compound & space group & case & theory & remark & result & observed \\
\hline
PdAuSn$_{8}$(010) slab & #21 & film 5.8 angstroms in thickness & optB88-vdW & doubtful & D(E) averaged from about 0.2 eV below to about 0.2 eV above E$_{F}$ 0.196 states/eV per atom & - \\
rutile-type ruthenium dioxide(001) slab & - & film 10.8 angstroms in thickness & rev-vdW-DF2 & - & D(E) averaged from about 0.2 eV below to about 0.2 eV above E$_{F}$ 0.435 states/eV per atom & - \\
niobium(110) slab & - & film 11.7 angstroms in thickness & DFT (PBE) & - & D(E) averaged from about 0.2 eV below to about 0.2 eV above E$_{F}$ 1.433 states/eV per atom & - \\
Ni2GeSi & P21/m & - & PW91 & - & D(E) averaged from about 0.2 eV below to about 0.2 eV above E$_{F}$ 0.316 states/eV per atom & - \\
HfSTe & P3m1 & - & rVV10 & - & D(E) averaged from about 0.2 eV below to about 0.2 eV above E$_{F}$ 0.225 states/eV per atom; average Fermi velocity 3.871 10⁵ m/s & - \\
vanadium disilicide & #70 & - & DFT (PBEsol) & - & D(E) averaged from about 0.2 eV below to about 0.2 eV above E$_{F}$ 0.481 states/eV per atom & - \\
Ti$_{2}$CoCu & #11 & - & DFT-LDA & - & D(E) averaged from about 0.2 eV below to about 0.2 eV above E$_{F}$ 1.008 states/eV per atom; G$_{Hill}$ 56.08 GPa; isotropic Young's modulus in the Voigt–Reuss–Hill (VRH) scheme 149.8 GPa & - \\
AlCu & R-3m & (11-20) surface, 9.6 Å film & DFT (PBE) & - & D(E) averaged from about 0.2 eV below to about 0.2 eV above E$_{F}$ 0.375 states/eV per atom & - \\
ruthenium(0001) slab & - & film 10.7 angstroms in thickness & DFT (PBE) & - & D(E) averaged from about 0.2 eV below to about 0.2 eV above E$_{F}$ 1.212 states/eV per atom & - \\
Rh$_{2}$Al$_{9}$ & - & (001)-oriented slab, slab thickness of about 9 Å & DFT (r2SCAN) & - & D(E) averaged from about 0.2 eV below to about 0.2 eV above E$_{F}$ 0.366 states/eV per atom & - \\
SnGe & P63/mmc & (10-10) surface, 13.3 Å film & DFT (PBEsol) & doubtful & D(E) averaged from about 0.2 eV below to about 0.2 eV above E$_{F}$ 0.450 states/eV per atom & - \\
barium strontium rhodium germanide BaSrRh4Ge4 & C2/m & (010) surface plane, 8.4 Å film & DFT (PBE) & - & D(E) averaged from about 0.2 eV below to about 0.2 eV above E$_{F}$ 0.528 states/eV per atom & - \\
TaWC$_{2}$(010) slab & #12 & film 6.2 angstroms in thickness & DFT (PBE) & - & D(E) averaged from about 0.2 eV below to about 0.2 eV above E$_{F}$ 0.517 states/eV per atom & - \\
monoclinic cobalt monogermanide(100) slab & - & film 16.9 angstroms in thickness & DFT (r2SCAN) & - & D(E) averaged from about 0.2 eV below to about 0.2 eV above E$_{F}$ 0.569 states/eV per atom & - \\
aluminum & - & (311)-oriented slab, slab thickness of about 11 Å & optB86b-vdW & - & D(E) averaged from about 0.2 eV below to about 0.2 eV above E$_{F}$ 0.425 states/eV per atom & - \\
copper diselenide(010) slab & #58 & film 9.2 angstroms in thickness & DFT (PBE) & - & D(E) averaged from about 0.2 eV below to about 0.2 eV above E$_{F}$ 0.481 states/eV per atom & - \\
HfZr2N3 & P-3m1 & (10-10) surface, 8.3 Å film & DFT (PBEsol) & - & D(E) averaged from about 0.2 eV below to about 0.2 eV above E$_{F}$ 0.504 states/eV per atom & - \\
tungsten(001) slab & #223 & film 5.7 angstroms in thickness & DFT (PBEsol) & doubtful & D(E) averaged from about 0.2 eV below to about 0.2 eV above E$_{F}$ 1.145 states/eV per atom & - \\
HfZr & R-3m & (10-10) surface, 4.5 Å film & DFT (PBEsol) & - & D(E) averaged from about 0.2 eV below to about 0.2 eV above E$_{F}$ 1.690 states/eV per atom & - \\
Fe$_{3}$CoB$_{2}$(110) slab & #42 & film 3.6 angstroms in thickness & DFT (r2SCAN) & - & D(E) averaged from about 0.2 eV below to about 0.2 eV above E$_{F}$ 0.595 states/eV per atom; spin polarization around the Fermi energy -31.48 %; largest on-site spin moment 2.790 μB & - \\
iron monoboride(001) slab & #63 & film 10.3 angstroms in thickness & DFT (PBEsol) & - & D(E) averaged from about 0.2 eV below to about 0.2 eV above E$_{F}$ 0.761 states/eV per atom; spin polarization around the Fermi energy -52.39 %; largest on-site spin moment 1.725 μB & - \\
PtNiGe2 & P21/c & (010) surface, 14.8 Å film & DFT (PBEsol) & - & D(E) averaged from about 0.2 eV below to about 0.2 eV above E$_{F}$ 0.391 states/eV per atom & - \\
gadolinium nitride & #225 & - & DFT-LDA & - & D(E) averaged from about 0.2 eV below to about 0.2 eV above E$_{F}$ 0.072 states/eV per atom; spin polarization around the Fermi energy 50.79 %; largest on-site spin moment 6.805 μB & GdN (Fm-3m): ordered moment 7 μB (film, 79.4 nm, for Gd, SQUID saturation magnetisation) \\
rock salt tantalum carbide & - & - & DFT (r2SCAN) & - & D(E) averaged from about 0.2 eV below to about 0.2 eV above E$_{F}$ 0.299 states/eV per atom; average Fermi velocity 9.989 10⁵ m/s & - \\
VSnS$_{4}$ & #12 & two-dimensional (2D) nanosheet, 1L & PBE+D3(BJ) & - & D(E) averaged from about 0.2 eV below to about 0.2 eV above E$_{F}$ 0.444 states/eV per atom; spin polarization around the Fermi energy 70.66 %; largest on-site spin moment 0.823 μB & - \\
MnGaGe & P4/nmm & - & DFT-LDA & - & D(E) averaged from about 0.2 eV below to about 0.2 eV above E$_{F}$ 0.717 states/eV per atom; spin polarization around the Fermi energy -51.54 %; largest on-site spin moment 1.775 μB & ordered moment 1.66 μB (Cu2Sb type, for Mn, M(I) site) \\
hafnium digermanide(001) slab & #63 & film 5.6 angstroms in thickness & DFT (r2SCAN) & - & D(E) averaged from about 0.2 eV below to about 0.2 eV above E$_{F}$ 0.442 states/eV per atom & - \\
L12 ScPt3 & Pm-3m & (111) surface, 9.2 Å film & rev-vdW-DF2 & - & D(E) averaged from about 0.2 eV below to about 0.2 eV above E$_{F}$ 0.975 states/eV per atom & - \\
fcc titanium(111) slab & - & film 4.7 angstroms in thickness & revPBE & - & D(E) averaged from about 0.2 eV below to about 0.2 eV above E$_{F}$ 2.110 states/eV per atom & - \\
TaMo & Cmmm & (100) surface, 8.0 Å film & DFT (PBEsol) & - & D(E) averaged from about 0.2 eV below to about 0.2 eV above E$_{F}$ 1.115 states/eV per atom & - \\
GeSiCSn(11-20) slab & #160 & film 5.6 angstroms in thickness & WC & - & D(E) averaged from about 0.2 eV below to about 0.2 eV above E$_{F}$ 0.421 states/eV per atom & - \\
orthorhombic TiNiSi(001) slab & #62 & film 7.0 angstroms in thickness & DFT (PBEsol) & - & D(E) averaged from about 0.2 eV below to about 0.2 eV above E$_{F}$ 1.026 states/eV per atom & - \\